Calculated properties

crystal	symmetry	case	functional	remark	result	experiment
TaCdI4	C2/m	-	vdW-DF-C09	doubtful: the cells may be in different spin or electronic states, so their differences needn't come from the stated change	volume 33.0 Å³/atom	-
Be2Zn5S7	R3m	-	r²SCAN	-	formation energy -1.02 eV/atom	-
MnGe4S5	I4	spins alternating (110) planes	CAM-B3LYP	-	net magnetic moment 0.00 μB/atom	-
TiMo3Se2Te6	P3m1	-1% biaxial strain in the (0001) plane	rev-vdW-DF2	-	volume 24.1 Å³/atom	-
MgMoF6	P-31c	-1.6% biaxial strain in the (0001) plane	HSE	-	computed band gap 2.22 eV	-
NiTi	P-3	+1% biaxial strain in the (0001) plane	PET-OMAD-S (machine-learned potential)	-	volume 13.2 Å³/atom	unstrained NiTi (P-3): volume = 13.66 Å³/atom (diffraction)
PuB12	Fm-3m	+1% uniaxial strain along [001]	r²SCAN	-	net magnetic moment 0.34 μB/atom	-
Cd2InSn	P2_1/m	on the lattice of Ag2InSn	GGA-PBEsol	-	mean distance to the nearest neighbour 2.929 Å; mean distance from the Cd site to its 11 nearest neighbours 3.042 Å	-
SrMg5Ga2	Immm	-	PET-OMAD-S (machine-learned potential)	-	volume 23.6 Å³/atom	-
Sc3SnO2	P6_3/mmc	+2.25% shear strain between [0001] and [1-100]	r²SCAN+SOC	-	density of states within about 0.4 eV of the Fermi level 0.460 states/eV per atom	-
Co2PtMn	Pmmm	-	r²SCAN	not the ground state; doubtful: it relaxed to a cell whose proportions differ from the given one's by over 8%	lowest optical phonon at the zone centre (negative if imaginary) -383.4 cm⁻¹	-
Zr4SnC2Se	P-6m2	-2.25% biaxial strain in the (0001) plane	r²SCAN	-	lattice constant a 3.352 Å; lattice constant c 13.82 Å; density 7.239 g/cm³; mean distance to the nearest neighbour 2.462 Å; shortest distance from Zr to its first shell of neighbours 2.301 Å; longest distance from Zr to its first shell of neighbours 2.310 Å	-
zinc-blende MgSe	F-43m	+1.12% shear strain between [001] and [110]	PBEsol+D3(BJ)	-	mean electron effective mass 0.19 m_e	-
CoNi3	I4/mmm	-	HSE	-	density of states within about 0.2 eV of the Fermi level 0.418 states/eV per atom; spin polarisation near the Fermi level -49.71 %; largest spin moment on one atom 2.275 μB	CoNi3 (Fm-3m): ordered moment = 1.9 μB (for Co, neutron diffraction)
NaSbSe2	R-3m	-	GGA-PBEsol	-	mean electron effective mass 0.16 m_e	-
beta-MoGe2	I4/mmm	+1.2% biaxial strain in the (100) plane	GGA-PBEsol	-	density of states within about 0.2 eV of the Fermi level 0.268 states/eV per atom; mean Fermi velocity 3.971 10⁵ m/s; energy relative to the unstrained cell 4.549 meV/atom; mean in-plane stress, positive in tension 4.183 GPa	-